Calculated properties

HSE06+D3 run on rhombohedral Na2SrGeS4 (space group R3c, rhombohedral) finished: V/N = 21.9 Å3/atom; vs lab value: volume 23.15 Å³/atom (296 K, diffraction)
r²SCAN+D4 run on tetragonal ScAu2 (space group I4/mmm, tetragonal) finished: lattice parameter a = 3.528 Å, lattice constant c = 8.734 Å; vs lab value: a = 3.508, c = 8.725 Å (MoSi2 type)
r²SCAN run on LaPt (space group Cmcm) finished: formation energy per atom = -1.27 eV/atom; vs lab value: formation enthalpy -199 kJ/mol (298 K, high temperature calorimetry)
BEEF-vdW run on B2 HfRu (space group Pm-3m) finished: V/N = 17.2 Å3/atom; vs lab value: volume 16.77 Å³/atom (diffraction)
RPBE run on alpha-Li3BO3 finished: V/N = 9.3 Å3/atom; vs lab value: volume 8.74 Å³/atom (diffraction)
DFT-LDA run on orthorhombic MoI2 (space group Cmce, orthorhombic) finished: spin moment per Mo atom = 0.00 Bohr magnetons
r²SCANh run on fluorite TbO2 (space group Fm-3m), 4f electrons in the valence (remark: in its own antiferromagnetic order) finished: magnetic moment per atom = 0.00 μ_B/atom
r²SCAN run on AuGa2 (space group Fm-3m) finished: lattice parameter a = 6.103 Å; vs lab value: a = 6.075 Å (fluorite type)
LAK run on tetragonal UB4 (space group P4/mbm, tetragonal) finished: V/N = 10.3 Å3/atom; vs lab value: volume 9.97 Å³/atom (diffraction)
HSE06, corrected for spin-orbit coupling run on tetragonal HoAu2 (space group I4/mmm, tetragonal) finished: formation energy per atom = -0.90 eV/atom
PBEsol-1/2 run on wurtzite-derived Zn2PN3, on the r2SCAN structure finished: computed VBM–CBM gap = 4.51 eV; vs lab value: optical gap 3.7 eV (at an unstated temperature, by diffuse reflectance spectroscopy, on a powder)
r²SCAN run on monoclinic InSb2S4Cl (space group C2/m, monoclinic) finished: formation energy per atom = -0.59 eV/atom
optB86b-vdW run on trigonal BiTeI (space group P3m1, trigonal) finished: V/N = 38.1 Å3/atom
revPBE+D3 run on orthorhombic CsSnI3 (space group Pnma, orthorhombic) (remark: it relaxed far from the starting structure) finished: lattice parameter a = 8.735 Å, unit cell dimension b = 12.406 Å, lattice constant c = 8.586 Å; vs lab value: a = 10.35, b = 4.763, c = 17.684 Å (300 K, X-ray diffraction, on the paper's own axes)
MS2 run on Sr-åkermanite (Sr2MgSi2O7) finished: lattice parameter a = 8.007 Å, lattice constant c = 5.160 Å; vs lab value: a = 8.011, c = 5.164 Å (293 K, diffraction)
vdW-DF3-opt2 run on 1T-TiSe2 (remark: the same as without the splitting, since it is a metal in vdW-DF3-opt2) finished: highest zone-center phonon frequency with LO-TO splitting = 298 cm⁻¹